{"compound": "Zn2SiGeSb4", "space_group": "I-4", "method": "DFT (PBEsol)", "G_VRH [GPa]": 30.52, "Young's modulus (Voigt–Reuss–Hill average) [GPa]": 77.17, "highest Gamma-point phonon wavenumber of the calculated cell [cm⁻¹]": 328.7, "alloy formation enthalpy from the I4̄2d parent compounds ZnGeSb₂ and ZnSiSb₂ [meV/atom]": 0.158, "Poisson's ratio from the Hill-averaged bulk and shear moduli": 0.264, "polycrystalline longitudinal elastic wave velocity vl [km/s]": 4.194}
{"compound": "Ca₄NPTe", "space_group": "Cmcm, #63", "method": "r2SCAN+rVV10", "V/N [Å3/atom]": 23.9}
{"compound": "Cd₂SeTe₃Zn₂", "space_group": "R3m, #160", "method": "DFT (PBEsol)", "formation energy per atom [eV atom⁻¹]": -0.42}
{"compound": "cubic GaMn₃", "space_group": "Fm3̄m, #225", "method": "hybrid DFT (HSE06)", "remark": "doubtful", "lowest q = 0 optical phonon frequency ν_opt (minus sign if imaginary) [cm⁻¹]": 141.7}
{"compound": "CdMgSe₂", "space_group": "P4̄m2, #115", "system": "-3.6% (001) biaxial strain, out-of-plane dimension fixed", "method": "TM", "ΔE vs. the undeformed cell [meV/atom]": 26.96, "average of the two in-plane principal stresses (tension taken as positive) [GPa]": -4.592}
{"compound": "Fe₂InNb", "space_group": "Fm3̄m, #225", "system": "+2% (110) biaxial strain, out-of-plane dimension fixed", "method": "DFT (PBEsol)", "lowest q = 0 optical phonon frequency ν_opt (minus sign if imaginary) [cm⁻¹]": 169.1}
{"compound": "GeOSr₃", "space_group": "Imma, #74", "system": "using the Ba₃GeO cell parameters", "method": "DFT (PBEsol)", "lowest q = 0 optical phonon frequency ν_opt (minus sign if imaginary) [cm⁻¹]": 18.00}
{"compound": "AlNaO₂", "space_group": "I4̄2d, #122", "method": "MS2", "calculated energy band gap [eV]": 4.48}
{"compound": "Ga4Se2TeS3", "space_group": "P1", "method": "BEEF-vdW", "orientationally averaged effective hole mass (harmonic average) [m₀]": 0.885, "alloy formation enthalpy from the Imm2 parent compounds Ga₂SeTe₂ and Ga₂SeS₂ [meV/atom]": 20.84}
{"compound": "F₆NO₂Pt", "space_group": "Cmmm, #65", "system": "P = 1.5 GPa", "method": "r2SCAN+D3(BJ)", "lattice constant a [Å]": 6.429, "cell length b [Å]": 6.816, "unit-cell parameter c [Å]": 5.486, "theoretical density [g/cm³]": 4.905, "⟨dNN⟩ [Å]": 1.658}
{"compound": "marcasite-type NiSe₂", "observed": "NiSe2 (Pa-3): formation enthalpy -26 kcal/mol (298 K)", "method": "DFT (r2SCAN)", "formation energy per atom [eV atom⁻¹]": -0.26}
{"compound": "NiSiO3", "space_group": "R-3", "system": "on the lattice of NiGeO3", "method": "DFT (r2SCAN)", "largest atomic spin magnetic moment [μ_B]": 1.699}
{"compound": "BiI₂O₂Y", "space_group": "P4mm, #99", "system": "(001) plane strained biaxially by +3%", "method": "HSE06+D3(BJ)", "remark": "without LO-TO splitting", "top zone-centre optical mode [cm⁻¹]": 462}
{"compound": "Hf₂PtW", "space_group": "Fm3̄m, #225", "method": "AM05+SOC", "DOS within ~0.2 eV of EF [states/eV per atom]": 0.295}
{"compound": "Ca₂HfNbSb₄", "space_group": "P2/m, #10", "method": "hybrid DFT (HSE06)", "V/N [Å3/atom]": 26.8}
{"compound": "tetragonal BaO2", "space_group": "I4/mmm", "system": "+2.4% shear strain between [001] and [110]", "observed": "unstrained BaO2 (I4/mmm): refractive index 1.85 (at 589 nm, greatest principal value)", "method": "DFT (PBEsol)", "lowest q = 0 optical phonon frequency ν_opt (minus sign if imaginary) [cm⁻¹]": 161.3, "mean electronic dielectric constant ε∞": 3.678, "n_avg (long-wavelength limit, mean over directions)": 1.918}
{"compound": "TaFe2Rh", "space_group": "I4/mmm", "method": "MACE-MPA-0 (machine-learned potential)", "G_VRH [GPa]": 60.95, "Young's modulus (Voigt–Reuss–Hill average) [GPa]": 164.3, "C11 [GPa]": 238.2, "C12 [GPa]": 211.1, "C13 [GPa]": 132.0, "C33 [GPa]": 221.6}
{"compound": "AgOSc", "space_group": "P4/nmm, #129", "system": "using the LuAgO cell parameters", "method": "DFT (r2SCAN)", "lowest q = 0 optical phonon frequency ν_opt (minus sign if imaginary) [cm⁻¹]": 22.48}
{"compound": "Na2LiTaS4", "space_group": "P-42m", "system": "+2% uniaxial strain along [100]", "method": "DFT (r2SCAN)", "V/N [Å3/atom]": 36.7}
{"compound": "Pb₄SSeSn₂Te₄", "space_group": "Cm, #8", "method": "PET-OMat-S (machine-learned potential)", "remark": "doubtful: this method may have relaxed the cell to another structure than the given one", "alloy formation enthalpy from the P3m1 parent compounds Pb₂SnSeTe₂ and Pb₂SnSTe₂ [meV/atom]": 0.582}
{"compound": "CdP₃SbSn₂Zn", "space_group": "P1, #1", "system": "P = 8 GPa", "method": "revPBE0+SOC", "calculated smallest valence-to-conduction band gap at the same k-point [eV]": 1.839}
{"compound": "Ru2Ge", "space_group": "Immm", "method": "PBEsol+DMFT", "largest lasting magnetic moment of any d shell in the paramagnetic regime [μ_B]": 0.167, "largest instantaneous d-shell magnetic moment [μ_B]": 1.543, "quasiparticle mass enhancement": 1.222}
{"compound": "CoFe₂MnSi₄Sr₂", "space_group": "C222, #21", "method": "SevenNet-0 (machine-learned potential)", "incompressibility [GPa]": 58}
{"compound": "Sn3H12GaN", "space_group": "R3m", "method": "r2SCAN+D3(BJ)", "remark": "without LO-TO splitting", "top zone-centre optical mode [cm⁻¹]": 1987}
{"compound": "AuCsSe₂Zn", "space_group": "Cmme, #67", "method": "MACE-MPA-0 (machine-learned potential)", "G_VRH [GPa]": 7.89, "Young's modulus (Voigt–Reuss–Hill average) [GPa]": 20.47, "Poisson's ratio from the Hill-averaged bulk and shear moduli": 0.297, "polycrystalline longitudinal elastic wave velocity vl [km/s]": 2.160, "aggregate shear-wave velocity VS [km/s]": 1.161, "Debye temperature ΘD from the average sound velocity [K]": 122.4}
{"compound": "P₂Se", "space_group": "P2₁/m, #11", "system": "(001) plane strained biaxially by +1.5%", "method": "r2SCAN+D3(BJ)", "lattice constant a [Å]": 5.363, "cell length b [Å]": 3.427, "unit-cell parameter c [Å]": 7.379, "theoretical density [g/cm³]": 3.623, "⟨dNN⟩ [Å]": 2.276, "shortest Se–neighbor distance in the first coordination shell [Å]": 2.325}
{"compound": "cubic SZn", "system": "+1.6% (110) biaxial strain, out-of-plane dimension fixed", "observed": "unstrained SZn (F-43m): highest zone-centre phonon 278 cm⁻¹ (at 16 K, by Raman scattering)", "method": "DFT (r2SCAN)", "remark": "without LO-TO splitting", "top zone-centre optical mode [cm⁻¹]": 260}
{"compound": "NaAgS", "space_group": "P4/nmm", "method": "DFT (PBEsol)", "formation energy per atom [eV atom⁻¹]": -0.60}
{"compound": "Al₃GaGeO₈", "space_group": "Cm, #8", "method": "DFT (r2SCAN)", "theoretical density [g/cm³]": 4.409, "⟨dNN⟩ [Å]": 1.798, "lattice constant a [Å]": 11.89, "cell length b [Å]": 2.938, "unit-cell parameter c [Å]": 9.207, "conventional unit cell angle β [deg]": 124.7}
{"compound": "BCdLiO₃", "space_group": "P1̄, #2", "method": "hybrid DFT (HSE06)", "calculated energy band gap [eV]": 4.28}
{"compound": "AgCa₃Sn₂", "space_group": "P4/mmm, #123", "method": "DFT (r2SCAN)", "theoretical density [g/cm³]": 4.768, "⟨dNN⟩ [Å]": 3.260, "lattice constant a [Å]": 3.625, "unit-cell parameter c [Å]": 12.34, "average distance from the Ag site to its 8 nearest neighbors [Å]": 3.200}
{"compound": "Sn2PtS6", "space_group": "C2/m", "method": "r2SCAN+rVV10", "incompressibility [GPa]": 39}